tetragonal Cs8Mg32Sb3As21 (P4/mmm) by DFT-r2SCAN → bulk elastic modulus 29 GPa
orthorhombic calcium osmium oxide Ca15OsO16 (Cmmm) by DFT-r2SCAN → bulk elastic modulus 123 GPa
Zr5Al2C3 (R-3m) by DFT-r2SCAN → bulk elastic modulus 142 GPa
RbNi2GeO3(AsO4) (R-3) by r2SCAN+U+rVV10 → bulk elastic modulus 98 GPa
tetragonal AgHgZnGaSe4 (I-4) by r2SCAN+rVV10 → bulk elastic modulus 61 GPa
cubic Sc-Co-Bi compound Sc12Co6Bi (Im-3) by DFT-r2SCAN → bulk elastic modulus 83 GPa
triclinic nickel niobium oxide Ni3Nb7O20 (P-1) by DFT-r2SCAN → bulk elastic modulus 181 GPa
Zr2NbTe3 (P-62m) by r2SCAN+rVV10 → bulk elastic modulus 111 GPa
monoclinic aluminum niobium oxide AlNbO3 (Cm) by DFT-r2SCAN → bulk elastic modulus 201 GPa
orthorhombic cobalt aluminum boride Co5AlB4 (Pmmm) by DFT-r2SCAN → bulk elastic modulus 225 GPa
rhombohedral tantalum telluride Ta2Te3 (R-3m) by DFT-r2SCAN → bulk elastic modulus 30 GPa
Lu3Bi5O12 (I-43m) by DFT-r2SCAN → bulk elastic modulus 75 GPa
monoclinic SbO(AsO4) (C2/c) by r2SCAN+rVV10 → bulk elastic modulus 86 GPa
monoclinic ordered Ni2Sn0.5Ge0.5 (P2_1/m) by DFT-r2SCAN → bulk elastic modulus 165 GPa
hexagonal samarium beryllium aluminum oxide Sm3BeAlO7 (P6_3) by DFT-r2SCAN → bulk elastic modulus 127 GPa
tetragonal Ti-Fe-Cd compound Ti4Fe3Cd2 (I4/mmm) by DFT-r2SCAN → bulk elastic modulus 89 GPa
triclinic zinc iodide ZnI2 (P1) by DFT-r2SCAN → bulk elastic modulus 11 GPa
monoclinic aluminum oxide Al2O3 (C2/c) by DFT-r2SCAN → bulk elastic modulus 195 GPa [lab value: Al2O3 (R-3c): bulk modulus = 253.5 GPa (295 K, Voigt-Reuss-Hill average of measured elastic constants)]
orthorhombic Be2GaPN4 (Pnma) by DFT-r2SCAN → bulk elastic modulus 223 GPa
orthorhombic calcium niobium oxide Ca2NbO4 (Pbca) by DFT-r2SCAN → bulk elastic modulus 137 GPa
triclinic strontium ruthenium oxide Sr3Ru3O13 (P-1) by DFT-r2SCAN → bulk elastic modulus 55 GPa
monoclinic OsIrSiP7 (P2_1) by DFT-r2SCAN → bulk elastic modulus 165 GPa
monoclinic CaCo3As8O16 (P2) by r2SCAN+U → bulk elastic modulus 60 GPa
tetragonal BeCdPo2 (I-42d) by r2SCAN+rVV10 → bulk elastic modulus 44 GPa
KTaO3 (Pm-3m) by r2SCAN+rVV10 → bulk elastic modulus 214 GPa [lab value: bulk modulus = 230 GPa]
orthorhombic zirconium titanium oxide ZrTi2O6 (Pnma) by DFT-r2SCAN → bulk elastic modulus 233 GPa
tetragonal cadmium indium tin phosphide CdIn2SnP4 (I-4) by r2SCAN+rVV10 → bulk elastic modulus 69 GPa
MgZn2F6 (P42/mnm) by DFT-PBEsol → bulk elastic modulus 106 GPa
orthorhombic Pr-Y-Pt compound PrYPt (Pnma) by DFT-PBEsol → bulk elastic modulus 72 GPa
hexagonal NaY3CuAu3Si4 (P6_3/mmc) by DFT-PBEsol → bulk elastic modulus 87 GPa
chi-WCo3 by DFT-r2SCAN → bulk elastic modulus 254 GPa
tetragonal Mn-Ni compound MnNi (I4_1/amd) by DFT-r2SCAN → bulk elastic modulus 146 GPa